Within GGA-PBE, antifluorite Cu2Te (at a pressure of 3 GPa) is found to have a lattice parameter along the a axis of 6.095 angstrom, a density of 7.470 g cm⁻³, an average nearest-neighbor distance ⟨d_NN⟩ of 2.639 angstrom, a shortest center-to-vertex distance in the Cu coordination polyhedron of 2.639 angstrom, a first-shell Cu bond distance (max.) of 2.639 angstrom and a ΔV/V of -3.796 %. Experimentally, Cu2Te (cubic f.c., Fm-3m) at ambient pressure has a = 6.03 Å. Experimentally, Cu2Te (hexagonal, P6/mmm) at ambient pressure has a density of 7.27 g/cm³.

TiNbSi2 (Pmmm, no. 47) (under uniaxial strain of +3% in the [010] direction) was studied in DFT-LDA, where its lattice parameter along the a axis equals 3.459 angstrom, its cell parameter along the b axis equals 3.852 angstrom, its unit-cell parameter c equals 4.379 angstrom, its density equals 5.604 g cm⁻³, its average nearest-neighbor distance ⟨d_NN⟩ equals 2.589 angstrom and its shortest center-to-vertex distance in the Nb coordination polyhedron equals 2.589 angstrom.

Within GGA-PBEsol, Ruddlesden-Popper Sr2MoO4 (+1.5% isotropic strain within the (001) plane) is found to have a lattice parameter along the a axis of 3.937 angstrom, a unit-cell parameter c of 12.71 angstrom, a density of 5.653 g cm⁻³, an average nearest-neighbor distance ⟨d_NN⟩ of 2.123 angstrom, a shortest center-to-vertex distance in the Mo coordination polyhedron of 1.968 angstrom and a first-shell Mo bond distance (max.) of 2.078 angstrom. In experiments on unstrained Sr2MoO4 (K2MgF4 type, I4/mmm), a = 3.92, c = 12.84 Å.

Within GGA-PBEsol, ordered Hf0.5Zr0.5O2 (Pmmn, no. 59) is found to have a lattice parameter along the a axis of 3.569 angstrom, a cell parameter along the b axis of 3.569 angstrom, a unit-cell parameter c of 10.31 angstrom, a density of 8.440 g cm⁻³, an average nearest-neighbor distance ⟨d_NN⟩ of 2.067 angstrom and a shortest center-to-vertex distance in the Hf coordination polyhedron of 2.061 angstrom.

HfZr5Au2Ag (Fmm2, no. 42) (+4.5% isotropic strain within the (001) plane) was studied in r²SCAN, where its lattice parameter along the a axis equals 4.839 angstrom, its cell parameter along the b axis equals 14.49 angstrom, its unit-cell parameter c equals 11.06 angstrom, its density equals 9.733 g cm⁻³, its average nearest-neighbor distance ⟨d_NN⟩ equals 2.956 angstrom and its shortest center-to-vertex distance in the Ag coordination polyhedron equals 2.972 angstrom.

MgGaAlO4 (Imma, no. 74) (+3% isotropic strain within the (001) plane) was studied in GGA-PBEsol, where its lattice parameter along the a axis equals 5.954 angstrom, its cell parameter along the b axis equals 6.034 angstrom, its unit-cell parameter c equals 7.956 angstrom, its density equals 4.300 g cm⁻³, its average nearest-neighbor distance ⟨d_NN⟩ equals 1.943 angstrom and its shortest center-to-vertex distance in the Al coordination polyhedron equals 1.902 angstrom.

Within r²SCAN, ThCN (C2/m, no. 12) (-1% isotropic strain within the (100) plane) is found to have a lattice parameter along the a axis of 7.059 angstrom, a cell parameter along the b axis of 3.932 angstrom, a unit-cell parameter c of 7.294 angstrom, a density of 8.503 g cm⁻³, an average nearest-neighbor distance ⟨d_NN⟩ of 1.991 angstrom and a shortest center-to-vertex distance in the C coordination polyhedron of 1.252 angstrom.

Within GGA-PBE, PbCdSTe (P4/mmm) (at 0.5 GPa) is found to have a lattice parameter along the a axis of 4.399 angstrom, a unit-cell parameter c of 5.857 angstrom, a density of 7.022 g cm⁻³, an average nearest-neighbor distance ⟨d_NN⟩ of 2.929 angstrom, a shortest center-to-vertex distance in the Cd coordination polyhedron of 2.929 angstrom and a first-shell Cd bond distance (max.) of 3.110 angstrom.

Within r²SCAN, cristobalite-type BPO4 (I-4, no. 82) (+2.25% isotropic strain within the (001) plane) is found to have a lattice parameter along the a axis of 4.452 angstrom, a unit-cell parameter c of 6.579 angstrom, a density of 2.693 g cm⁻³, an average nearest-neighbor distance ⟨d_NN⟩ of 1.476 angstrom, a shortest center-to-vertex distance in the B coordination polyhedron of 1.466 angstrom and a first-shell B bond distance (max.) of 1.466 angstrom. In experiments on BPO4 (tetragonal, I-4), the density is 2.804 g/cm³ (X-ray density, grown by chemical transport). In experiments on unstrained BPO4 (tetragonal, ordered low-cristobalite superstructure, I-4), a = 4.338, c = 6.651 Å (293 K, powder X-ray diffraction with LaB6 standard).

RbNaPb2Cl6 (P4/mmm, no. 123) was studied in DFT-LDA, where its lattice parameter along the a axis equals 5.488 angstrom, its unit-cell parameter c equals 11.01 angstrom, its density equals 3.684 g cm⁻³, its average nearest-neighbor distance ⟨d_NN⟩ equals 2.970 angstrom, its shortest center-to-vertex distance in the Cl coordination polyhedron equals 2.743 angstrom and its first-shell Cl bond distance (max.) equals 2.761 angstrom.

Sr2HfSnO6 (C2/m) (at 1.5 GPa) was studied in GGA-PBE, where its lattice parameter along the a axis equals 10.00 angstrom, its cell parameter along the b axis equals 5.791 angstrom, its unit-cell parameter c equals 5.814 angstrom, its density equals 6.883 g cm⁻³ and its average nearest-neighbor distance ⟨d_NN⟩ equals 2.164 angstrom.

Within GGA-PBE, wurtzite BeTe (P63mc, no. 186) (+1.5% isotropic strain within the (0001) plane) is found to have a lattice parameter along the a axis of 4.051 angstrom, a unit-cell parameter c of 6.556 angstrom, a density of 4.870 g cm⁻³, an average nearest-neighbor distance ⟨d_NN⟩ of 2.464 angstrom, a shortest center-to-vertex distance in the Te coordination polyhedron of 2.464 angstrom and a first-shell Te bond distance (max.) of 2.476 angstrom. When unstrained BeTe (F-43m) is measured, the density is 5.09 g/cm³.

MgNbSc2 (Pmm2) (at 8 GPa) was studied in GGA-PBEsol, where its lattice parameter along the a axis equals 2.932 angstrom, its cell parameter along the b axis equals 4.745 angstrom, its unit-cell parameter c equals 5.464 angstrom, its density equals 4.524 g cm⁻³, its average nearest-neighbor distance ⟨d_NN⟩ equals 2.923 angstrom and its average nearest-neighbor distance at the 12-coordinate Nb site equals 2.988 angstrom.

ordered In0.8Ga0.2P (Imm2, no. 44) (under uniaxial strain of -1.5% in the [001] direction) was studied in GGA-PBEsol, where its lattice parameter along the a axis equals 4.113 angstrom, its cell parameter along the b axis equals 20.59 angstrom, its unit-cell parameter c equals 5.703 angstrom, its density equals 4.703 g cm⁻³, its average nearest-neighbor distance ⟨d_NN⟩ equals 2.466 angstrom and its shortest center-to-vertex distance in the In coordination polyhedron equals 2.525 angstrom.

RhPt (R-3m, no. 166) (-3% isotropic strain within the (10-10) plane) was studied in GGA-PBEsol, where its lattice parameter along the a axis equals 2.774 angstrom, its unit-cell parameter c equals 12.91 angstrom, its density equals 17.84 g cm⁻³, its average nearest-neighbor distance ⟨d_NN⟩ equals 2.643 angstrom, its shortest center-to-vertex distance in the Pt coordination polyhedron equals 2.643 angstrom and its first-shell Pt bond distance (max.) equals 2.774 angstrom.

SnS2 (Fd-3m, no. 227) was studied in GGA-PBE, where its lattice parameter along the a axis equals 10.55 angstrom, its density equals 4.136 g cm⁻³, its average nearest-neighbor distance ⟨d_NN⟩ equals 2.603 angstrom, its shortest center-to-vertex distance in the S coordination polyhedron equals 2.603 angstrom and its first-shell S bond distance (max.) equals 2.603 angstrom. As measured, SnS2 (α) has a density of 4.5 g/cm³.

Within GGA-PBEsol, ZnGe4S5 (I4/mmm, no. 139) (at a pressure of 4 GPa) is found to have a lattice parameter along the a axis of 3.685 angstrom, a unit-cell parameter c of 25.76 angstrom, a density of 4.900 g cm⁻³, an average nearest-neighbor distance ⟨d_NN⟩ of 2.513 angstrom, a shortest center-to-vertex distance in the Ge coordination polyhedron of 2.495 angstrom and a first-shell Ge bond distance (max.) of 2.719 angstrom.

GeSi3O8 (C2/m) was studied in GGA-PBEsol, where its lattice parameter along the a axis equals 8.487 angstrom, its cell parameter along the b axis equals 5.474 angstrom, its unit-cell parameter c equals 4.255 angstrom, its density equals 4.786 g cm⁻³, its average nearest-neighbor distance ⟨d_NN⟩ equals 1.780 angstrom and its lattice angle β of the conventional cell equals 90.44 °.

rhombohedral MoS2 was studied in PBE+D3(BJ), where its lattice parameter along the a axis equals 3.152 angstrom, its unit-cell parameter c equals 17.95 angstrom, its density equals 5.163 g cm⁻³, its average nearest-neighbor distance ⟨d_NN⟩ equals 2.399 angstrom and its shortest distance between molybdenum and a neighbouring atom equals 2.399 angstrom. When it is measured, a = 3.17, c = 18.38 Å (3R) and the density is 5.0098 g/cm³ (3R, single crystal).

TiSiN2O (P21, no. 4) (+4.5% isotropic strain within the (001) plane) was studied in r²SCAN, where its lattice parameter along the a axis equals 5.838 angstrom, its cell parameter along the b axis equals 5.246 angstrom, its unit-cell parameter c equals 5.467 angstrom, its density equals 2.717 g cm⁻³, its average nearest-neighbor distance ⟨d_NN⟩ equals 1.728 angstrom and its shortest center-to-vertex distance in the Si coordination polyhedron equals 1.647 angstrom.

Within r²SCAN, WTiO4 (Cmmm, no. 65) is found to have a lattice parameter along the a axis of 6.620 angstrom, a cell parameter along the b axis of 6.854 angstrom, a unit-cell parameter c of 2.855 angstrom, a density of 7.582 g cm⁻³, an average nearest-neighbor distance ⟨d_NN⟩ of 1.970 angstrom and a shortest center-to-vertex distance in the O coordination polyhedron of 1.952 angstrom.

Ba2TiPbO6 (Amm2, no. 38) was studied in GGA-PBEsol, where its lattice parameter along the a axis equals 8.127 angstrom, its cell parameter along the b axis equals 5.920 angstrom, its unit-cell parameter c equals 5.985 angstrom, its density equals 7.217 g cm⁻³, its average nearest-neighbor distance ⟨d_NN⟩ equals 2.121 angstrom and its shortest center-to-vertex distance in the Ti coordination polyhedron equals 1.836 angstrom.

orthorhombic tridymite (SiO2) (C2221, no. 20) was studied in GGA-PBE, where its lattice parameter along the a axis equals 5.042 angstrom, its cell parameter along the b axis equals 8.898 angstrom, its unit-cell parameter c equals 8.397 angstrom, its density equals 2.119 g cm⁻³ and its average nearest-neighbor distance ⟨d_NN⟩ equals 1.620 angstrom. When it is measured, a = 5.034, b = 8.755, c = 8.212 Å (diffraction, on the paper's own axes) and the density is 2.26 g/cm³ (α-tridymite).

Within rev-vdW-DF2, PbSi5C3Ge3 (P3m1) (at 4 GPa) is found to have a lattice parameter along the a axis of 3.068 angstrom, a unit-cell parameter c of 22.27 angstrom, a density of 5.503 g cm⁻³, an average nearest-neighbor distance ⟨d_NN⟩ of 2.204 angstrom, a shortest center-to-vertex distance in the Ge coordination polyhedron of 2.425 angstrom and a first-shell Ge bond distance (max.) of 2.649 angstrom.

Within rev-vdW-DF2, MnBi2Te4 (R-3m, no. 166) (-1.5% isotropic strain within the (0001) plane) is found to have a lattice parameter along the a axis of 4.253 angstrom, a unit-cell parameter c of 41.67 angstrom, a density of 7.502 g cm⁻³, an average nearest-neighbor distance ⟨d_NN⟩ of 2.981 angstrom, a shortest center-to-vertex distance in the Bi coordination polyhedron of 3.047 angstrom and a first-shell Bi bond distance (max.) of 3.288 angstrom. Experiment gives unstrained MnBi2Te4 (R-3m) a = 4.334, c = 40.931 Å (room-temperature powder XRD).

Mn4Pb2O9F2 (C2/m, no. 12) was studied in PBE+U, where its lattice parameter along the a axis equals 14.29 angstrom, its cell parameter along the b axis equals 3.825 angstrom, its unit-cell parameter c equals 10.17 angstrom and its lattice angle β of the conventional cell equals 132.7 °.

MoSSe (P3m1, no. 156) was studied in PBE+D3(BJ), where its lattice parameter along the a axis equals 3.211 angstrom, its unit-cell parameter c equals 24.79 angstrom, its density equals 6.210 g cm⁻³ and its average nearest-neighbor distance ⟨d_NN⟩ equals 2.454 angstrom. As measured, MoSSe (P3m1) has a = 3.25 Å (film, 1 layer, 13 K, STM height profile).

Mn2Ir2SnSi (Pmn21, no. 31) (+1% isotropic strain within the (001) plane) was studied in GGA-PBE, where its lattice parameter along the a axis equals 4.105 angstrom, its cell parameter along the b axis equals 6.219 angstrom, its unit-cell parameter c equals 7.509 angstrom, its density equals 11.11 g cm⁻³, its average nearest-neighbor distance ⟨d_NN⟩ equals 2.516 angstrom and its shortest center-to-vertex distance in the Sn coordination polyhedron equals 2.587 angstrom.

4H-SiC (P63mc, no. 186) (at a pressure of 9 GPa) was studied in GGA-PBEsol, where its lattice parameter along the a axis equals 3.039 angstrom, its unit-cell parameter c equals 9.948 angstrom, its density equals 3.346 g cm⁻³, its average nearest-neighbor distance ⟨d_NN⟩ equals 1.861 angstrom, its shortest center-to-vertex distance in the Si coordination polyhedron equals 1.860 angstrom and its first-shell Si bond distance (max.) equals 1.870 angstrom. As measured, SiC (4-layer polytype, P63mc) at ambient pressure has a density of 3.21 g/cm³ (ceramic, sintered, mixed 4H/6H, powder with 0.6 wt% O). As measured, SiC (4H, P63mc) at ambient pressure has a = 3.08 Å (may contain about 1 at% Al, X-ray diffraction).

Within GGA-PBE, Ba3ZrTi2O9 (Cmmm, no. 65) is found to have a lattice parameter along the a axis of 5.774 angstrom, a cell parameter along the b axis of 17.32 angstrom, a unit-cell parameter c of 4.113 angstrom, a density of 6.000 g cm⁻³, an average nearest-neighbor distance ⟨d_NN⟩ of 2.171 angstrom and a shortest center-to-vertex distance in the O coordination polyhedron of 1.973 angstrom.

Within GGA-PBE, GaAl6PAs6 (Imm2, no. 44) is found to have a lattice parameter along the a axis of 4.036 angstrom, a cell parameter along the b axis of 4.036 angstrom, a unit-cell parameter c of 39.84 angstrom, a density of 3.645 g cm⁻³ and an average nearest-neighbor distance ⟨d_NN⟩ of 2.464 angstrom.

Within PBE+D3(BJ), TlInS3 (R3m) (+1% biaxial strain in the (0001) plane) is found to have a lattice parameter along the a axis of 3.917 angstrom, a unit-cell parameter c of 25.57 angstrom, a density of 6.089 g cm⁻³, an average nearest-neighbor distance ⟨d_NN⟩ of 2.628 angstrom, a shortest center-to-vertex distance in the Tl coordination polyhedron of 2.599 angstrom and a first-shell Tl bond distance (max.) of 2.938 angstrom.